Computed values

cobalt nitride (Co<sub>6</sub>N) (P-31m) by PBEsol -> net magnetic moment μ 1.1 μB per atom
Al<sub>3</sub>B<sub>2</sub>NP<sub>4</sub> (R3m) by HISS -> calculated energy band gap 1.1 eV
silver zinc tin sulfide (Ag<sub>2</sub>ZnSnS<sub>4</sub>) (Pc) by PBEsol -> hole eff. mass (directional harmonic avg.) 0.246 mₑ, modulus of rigidity (Hill average) 18.84 GPa, modulus of elasticity (Hill average) 51.54 GPa, ν<sub>H</sub> 0.368, polycrystalline P-wave velocity 4.287 km/s
InGa<sub>2</sub>N<sub>2</sub>Sb (Imm2) by PBEsol -> average volume per atom 18 Å^3/atom
TlInZnSiTe<sub>4</sub> (I222), +1.5% uniaxial strain along [100], other dimensions held by LDA -> E(ε) − E(0) 1.251 meV per atom, tension-positive uniaxial stress 1.108 GPa
Mg<sub>2</sub>PbSiPAs<sub>3</sub> (P1) by PBEsol -> calculated smallest valence-to-conduction band gap at the same k-point 0.736 eV
orthorhombic YInO<sub>3</sub> by GAM -> calculated smallest valence-to-conduction band gap at the same k-point 3.153 eV
CaSbN (P2<sub>1</sub>/m) by r²SCAN -> modulus of rigidity (Hill average) 30.37 GPa, modulus of elasticity (Hill average) 77.62 GPa, ν<sub>H</sub> 0.278, polycrystalline P-wave velocity 4.588 km/s, shear sound speed (polycrystalline) 2.544 km/s, θ<sub>D</sub>^el 307.1 K
CuAl<sub>2</sub>Se<sub>3</sub>Cl (Cm) by B3PW91 -> calculated energy band gap 2.8 eV
Cs<sub>2</sub>Sn<sub>2</sub>Cl<sub>5</sub>I (Amm2), -1% biaxial strain in the (001) plane by HSE06 (remark: without LO-TO splitting) -> top zone-centre optical mode 254 cm^-1
Hf<sub>5</sub>Cr intermetallic (Cmmm), on the lattice of Ti5Cr by LDA -> calculated energy band gap 0.0 eV
La2In2O2Se3S (Pmc21) by SevenNet-0 (machine-learned potential) -> lowest zone-centre optic mode frequency (negative when imaginary) -58.90 cm^-1
K3MgCdBiO6 (C2) by LDA (remark: doubtful: it includes the strain energy of another functional's geometry) -> enthalpy of formation -1.7 eV atom⁻¹
Mg2CdTi3Ru3Ir3 (Imm2) by r²SCAN -> mass per unit volume 11.07 g cm⁻³, mean nearest-neighbor separation 2.653 angstrom, a-axis length 4.364 angstrom, lattice parameter b 13.11 angstrom, unit cell dimension c 6.213 angstrom, Mg–neighbour distance averaged over the 8 closest atoms 2.660 angstrom
double perovskite Cs2NaYI6 by HSE12 -> calculated energy band gap 4.6 eV; vs experiment: Cs2NaYI6 (P21/c): optical gap = 3.65 eV (powder, diffuse reflectance)
Ge<sub>3</sub>SnO<sub>8</sub> (Pmmm) by PBEsol -> B<sub>0</sub> 217 GPa
Ni<sub>2</sub>CuAl intermetallic (I4/mmm), +0.5% biaxial strain in the (001) plane by PET-OMat-S (machine-learned potential) -> average volume per atom 12 Å^3/atom
Ca<sub>2</sub>H<sub>2</sub>O<sub>2</sub>ClBr (P3m1), on the lattice of Pb2H2O2ClBr by r²SCAN -> mean nearest-neighbor separation 1.847 angstrom, mean distance d<sub>avg</sub> of the 3 nearest atoms from the Ca site 2.485 angstrom
cotunnite-type CaF<sub>2</sub> by WC -> enthalpy of formation -4.2 eV atom⁻¹; vs experiment: CaF2 (Fm-3m): formation enthalpy = -1220 kJ/mol (298 K)
Ta<sub>3</sub>Mo<sub>3</sub>Pt<sub>2</sub> intermetallic (R32) by HSE06 -> calculated energy band gap 0.0 eV
VCo<sub>3</sub>Ga<sub>2</sub> intermetallic (P4/mmm) by PBEsol -> lowest zone-centre optic mode frequency (negative when imaginary) 116.1 cm^-1
SrCaRu<sub>2</sub>SiGe (P4mm) by HSEsol -> average volume per atom 21 Å^3/atom
GeSb<sub>2</sub>Te<sub>4</sub> (R3m), +1% uniaxial strain along [11-20] by r2SCAN+rVV10 -> lowest zone-centre optic mode frequency (negative when imaginary) 34.92 cm^-1
MgTiIrGa (F-43m) by HSE06 -> calculated smallest valence-to-conduction band gap at the same k-point 1.759 eV